When Ga₃AlN₃P (No. 156) (+4.5% [112̄0]/[11̄00] shear strain) is calculated with PBEsol, the electronic DOS in a window of about ±0.4 eV centered on the Fermi energy is 0.065 states/eV per atom, the E_strain is 6.487 meV per atom and the shearing stress is 3.656 GPa.
We ran LDA on Ag₂PdP₂O₇ (No. 15) (+2% biaxial strain parallel to (010)) and found that its volume is 13.0 Å³ per atom. In experiments on unstrained Ag2PdP2O7 (C2/c), the volume is 13.71 Å³/atom (293 K, diffraction).
We ran GFN1-xTB (tight binding) on Sn₂Ge₃Si₃ (No. 8) and found that its volume is 25.1 Å³ per atom.
We ran PBEsol on Sr₂CaFeO₄ (No. 47) and found that its length of lattice vector a is 3.414 Å, its b is 4.252 Å, its lattice parameter c is 8.170 Å, its calculated density is 4.692 g/cm^3 and its average nearest-neighbour interatomic distance is 2.115 Å.
When rock salt zinc telluride is calculated with CHGNet 0.3.0 (machine-learned potential), the volume is 24.2 Å³ per atom. Experiment gives ZnTe (F-43m) a volume of 28.08 Å³/atom (diffraction).
We ran MACE-MPA-0 (machine-learned potential) on RuPt₂NiSi₄ (No. 6) and found that its compression modulus is 189 GPa.
We ran LDA on Co2Pd (P-3m1) (+0.75% uniaxial strain along [0001]) and found that its electronic DOS in a window of about ±0.2 eV centered on the Fermi energy is 0.929 states/eV per atom, its ⟨vF⟩ is 3.572 10⁵ m/s, its spin polarisation in the vicinity of the Fermi level is -59.75 % and its largest single-site spin moment (m_max) is 1.783 Bohr magnetons.
When PtNiSi₂ (No. 99) (uniaxial [100] strain of +3%) is calculated with r2SCAN, the electronic DOS in a window of about ±0.2 eV centered on the Fermi energy is 0.250 states/eV per atom, the ⟨vF⟩ is 5.736 10⁵ m/s, the E_strain is 3.139 meV per atom and the uniaxial tensile stress (negative in compression) is 2.688 GPa.
We ran MS2 on a 2D form of InGaSSe (under an in-plane biaxial strain of -0.5%) (remark: doubtful) and found that its electron affinity (EA) is 4.16 eV.
When fluorite-type cobalt disilicide (No. 225) is calculated with PET-MAD-S 1.6 (machine-learned potential), the volume is 12.5 Å³ per atom. When it is measured, the volume is 12.87 Å³/atom (diffraction).
We ran rSCAN on a 2D form of plumbous iodide and found that its electron affinity (EA) is 3.70 eV.
When WMo₃O₁₂ (No. 6) (uniaxial [100] strain of -1.2%) is calculated with PBEsol, the effective mass of electrons is 0.72 mₑ.
We ran PBE on technetium mononitride (No. 194) (+2.4% (0001) biaxial strain, out-of-plane dimension fixed) and found that its average nearest-neighbour interatomic distance is 2.182 Å, its minimum distance from Tc to its nearest neighbors is 2.182 Å and its longest Tc–neighbour distance in the first coordination sphere is 2.182 Å.
When TiGeSe₄ (No. 10) (keeping the TiSnSe₄ lattice) is calculated with rVV10, the average nearest-neighbour interatomic distance is 2.622 Å and the average distance from the Ge site to its 6 nearest neighbors is 2.694 Å.
When AgCdVO₄ (No. 62) (uniaxial [001] strain of -2.4%) is calculated with PBE, the longest O–neighbour distance in the first coordination sphere is 1.790 Å and the ⟨ε⊥⟩ is 0.876 %.
We ran MACE-MPA-0 (machine-learned potential) on MgZn₇S₈ (No. 156) and found that its volume is 20.6 Å³ per atom.
When MoSiC₂ (No. 156) (uniaxial [0001] strain of +3%) is calculated with PBEsol (remark: without LO-TO splitting), the ω_max(Γ) is 780 cm^-1.
We ran LDA on AuBiH₄ (No. 65) (at a pressure of 3 GPa) and found that its volume is 11.6 Å³ per atom.
We ran PBEsol0 on Ga5ScN6 (R3) (on the lattice of Ga5AlN6) and found that its calculated direct band gap is 4.587 eV.
When RuRhNiAl (F-43m) is calculated with WC, the electronic DOS in a window of about ±0.2 eV centered on the Fermi energy is 1.333 states/eV per atom, the ⟨vF⟩ is 2.181 10⁵ m/s, the spin polarisation in the vicinity of the Fermi level is -1.58 % and the largest single-site spin moment (m_max) is 0.273 Bohr magnetons.
We ran BLYP on cubic diamond (carbon) and found that its volume is 6.0 Å³ per atom. In experiments on C (Fd-3m), the volume is 5.67 Å³/atom (313 K, diffraction).
We ran LDA on ScB12 (Fm-3m) (-0.75% biaxial strain in the (110) plane) and found that its calculated Eg is 0.00 eV. When unstrained ScB12 (phase not stated) is measured, the band gap is 0 eV (a metal, no gap).
When SnSiGe2 (Cm) is calculated with PBEsol, the volume is 24.7 Å³ per atom.
When PbTi2ZrO6 (P4/mmm) is calculated with PBE, the calculated density is 6.813 g/cm^3, the average nearest-neighbour interatomic distance is 2.085 Å, the length of lattice vector a is 3.904 Å, the lattice parameter c is 7.836 Å and the average distance from the Zr site to its 12 nearest neighbors is 2.606 Å.
We ran PBEsol on Ge₄C (No. 74) and found that its volume is 18.4 Å³ per atom.
When calcium carbonate (No. 62) (+0.8% biaxial strain parallel to (001)) is calculated with HSE06@PBE, the calculated Eg is 7.06 eV.
We ran PBEsol on La2IrSn4 (Amm2) (+2% biaxial strain in the (010) plane) and found that its volume is 26.6 Å³ per atom.
When ditantalum pentoxide (No. 55) is calculated with r²SCANh, the calculated Eg is 4.18 eV. When Ta2O5 (phase not stated) is measured, the band gap is 4.2 eV (300 K).
When Zn₃STe₂ (No. 8) (+1.5% biaxial strain parallel to (010)) is calculated with PET-OMat-S (machine-learned potential), the volume is 26.8 Å³ per atom.
When Mn2AlO5 (Cmcm) is calculated with r2SCAN, the net spin moment is 0.88 μB per atom.
We ran LDA on HfNiSi (No. 216) (+1.5% biaxial strain parallel to (001)) and found that its hole conductivity effective mass (directional harmonic mean) is 0.621 mₑ.
When ZnCdSnO₃ (No. 99) is calculated with LDA (remark: doubtful: it includes the strain energy of another functional's geometry), the formation energy per atom is -1.05 eV atom⁻¹.